trigonal LiRhO2 [P-3m1, No. 164] / r2SCAN+rVV10 / volume: 9.6 Å³/atom
LaThI6 [R3] / vdW-DF3-opt2 / volume: 43.2 Å³/atom
Ba2ScAlPo5 [Cmc21] / r2SCAN meta-GGA / volume: 37.7 Å³/atom
monoclinic Ba2Ca(O2)3 [C2/m, No. 12] / r2SCAN+rVV10 / volume: 14.8 Å³/atom
hexagonal BaPd [P63/mmc, No. 194] / DFT (PBE) / volume: 31.8 Å³/atom
Li2PbF6 [P42/mnm] / r2SCAN+rVV10 / volume: 11.6 Å³/atom
ThSe3 [P21/m] / vdW-DF-cx / volume: 28.4 Å³/atom
monoclinic CaAl2O4 [P2/m, No. 10] / r2SCAN meta-GGA / volume: 10.8 Å³/atom [measured: CaAl2O4 (P21/c): volume = 12.76 Å³/atom (diffraction)]
trigonal ScSiBr [P-3m1, No. 164] / r2SCAN+rVV10 / volume: 22.1 Å³/atom
RbNaLi4Sb2 [R-3m] / r2SCAN+rVV10 / volume: 24.1 Å³/atom
rhombohedral CsZr4N5 [R-3m, No. 166] / r2SCAN+rVV10 / volume: 14.1 Å³/atom
tetragonal Zr5Ga2Si [I4/mcm, No. 140] / r2SCAN meta-GGA / volume: 19.6 Å³/atom
rhombohedral K2CuRhCl6 [R-3, No. 148] / rev-vdW-DF2 / volume: 22.3 Å³/atom
W2C [Pbcn] / r2SCAN meta-GGA / volume: 12.4 Å³/atom
cubic Ni2AlSi3 [Pn-3m, No. 224] / r2SCAN meta-GGA / volume: 13.2 Å³/atom
cubic LiO [Fm-3m, No. 225], non-spin-polarized / DFT (PBE) / volume: 8.4 Å³/atom [measured: LiO (P63/mmc): volume = 8.47 Å³/atom (diffraction)]